Calculations on half-Heusler ZrRuSb with r2SCAN+rVV10 yield a total magnetic moment per atom of 0.0 μ_B/atom. Calculations on monoclinic WO2 in P21/c with r2SCAN+U yield an average volume per atom of 11 Å³ per atom. In the lab, it shows a volume of 11.09 Å³/atom (diffraction). With PBEsol, harmonic, we obtain for Cu2NiMnO6 in R3, no. 146 a lowest Γ-point optical phonon frequency (PBEsol, negative if imaginary) of 186 cm^-1, an ω_max(Γ) (PBEsol, no NAC) of 591 cm^-1, a lowest phonon frequency at cell-doubling q-points (PBEsol, negative if imaginary) of 121 cm^-1, a GGA-PBEsol frequency of the leading phonon instability (negative, 0 if absent) of 0 cm^-1, a PBEsol highest phonon frequency ω_max of 592 cm^-1 and a ⟨ωph⟩ from PBEsol of 352 cm^-1. Calculations on GeH in P63mc, no. 186 with DFT-HSE06 yield a total magnetic moment per atom of 0.0 μ_B/atom. With DFT-r2SCAN, we obtain for LiNbB4 in P6/mmm, no. 191 a crystal density of 4.26 g/cm^3, a formation energy ΔEcp relative to the most competing phases of 36 meV per atom, a crystal binding energy relative to isolated atoms of 5.98 eV/atom and a D(EF) of 0.10 per eV per atom. Calculations on SnBrCl in Pnma, no. 62 with r2SCAN+rVV10 yield a hole effective mass in the heaviest direction of 2.997 m_0, an energy separation to the next band at the valence band maximum of 0.00 eV and a limited density-of-states mass mde for electrons of 1.65 m_0. Calculations on PbS in Cmcm, no. 63 with DFT-PBEsol yield an average volume per atom of 25 Å³ per atom. Experimentally, PbS (Fm-3m) has a volume of 25.86 Å³/atom (120 K, diffraction). With r2SCAN+rVV10, we obtain for RbSc5Te8 in C2/m, no. 12 a total magnetic moment per atom of 0.0 μ_B/atom. Calculations on Bi2CrS4Cl in C2/m, no. 12 with r2SCAN+rVV10 yield a maximum local magnetic moment of 2.79 μB, a saturation magnetisation μ_0M_s of 0.00 T and an energy of the lowest non-ferromagnetic order relative to the ferromagnetic state of -4 meV per magnetic atom. Calculations on LiCrSnSe4 in P2/m, no. 10 with r2SCAN+rVV10 yield a conduction-band density of states effective mass of 1.30 m_0, a minimum directional electron effective mass of 0.34 m_0, a maximum directional electron effective mass of 11.22 m_0, a vertical energy gap from the conduction band edge to the next band up of 1.31 eV, a hole density-of-states effective mass of 1.89 m_0 and a hole effective mass in the lightest direction of 0.47 m_0. With DFT-HSE06, we obtain for MgBe2F6 in P1 a computed Eg^dir of 9.82 eV. With DFT-r2SCAN, we obtain for Ti3Tc in Fm-3m, no. 225 a maximum local magnetic moment of 1.16 μB, a saturation magnetisation μ_0M_s of 0.52 T, an absolute DOS spin polarization at EF of 14 % and an energy of the lowest non-ferromagnetic order relative to the ferromagnetic state of 43 meV per magnetic atom.